First-principles data

r2SCAN meta-GGA gives Co17Al15 (P4/mmm) a net spin moment of 0.00 Bohr magnetons per atom.
r2SCAN+rVV10 gives monoclinic Nb₂MoO₈ (Cm) a formation energy per atom of -2.58 eV/atom.
In experiments on Cu2MgSiSe4 (Pmn21), the volume is 21.98 Å³/atom (293 K, diffraction). HSE06 hybrid DFT gives wurtz-stannite Cu₂MgSiSe₄ a volume per atom of 22.3 Å³/atom.
HSE06, with r2SCAN's spin-orbit correction and a shift set by hand predicts that rhombohedral GeS (R3̄m) (wavelength: 670, thickness: 2500, diameter: 30, bias: 5, gap: HSE06, bands: semilocal, shift: 0.5) (remark: with an input set by hand) has a calculated photodiode band gap of 0.91 eV.
r2SCANh gives Tl4ZrTi2O8 (C2/m) (remark: without LO-TO splitting) a highest-frequency Γ mode without LO–TO splitting of 649 cm⁻¹.
r2SCAN meta-GGA predicts that orthorhombic RhP₂ (Pbca) has a net spin moment of 0.00 Bohr magnetons per atom.
r2SCAN+rVV10 predicts that rhombohedral ScBeCF (R3̄m) (temperature: 300) has a largest eigenvalue of κ_lat (r2SCAN, phonon BTE, T = 300 K) of 26.63 W/(m·K), a directionally averaged lattice thermal conductivity κ_l at 300 K for a monoisotopic composition (Peierls–Boltzmann equation, r2SCAN) of 19.14 W/(m·K), a fractional four-phonon contribution to the inverse lifetime of heat-carrying phonons at 300 K from Boltzmann transport theory at the r2SCAN level of 5.8 %, a Λ_50 at 300 K (phonon BTE, r2SCAN) of 36.4 nm, a r2SCAN-BTE κ_l ∥ a at 300 K of 26.63 W/(m·K) and a lattice contribution to the thermal conductivity along b at 300 K (Boltzmann transport, r2SCAN meta-GGA) of 26.63 W/(m·K).
r2SCAN meta-GGA gives DyZrHg2 (Fm-3m) a volume per atom of 23.3 Å³/atom.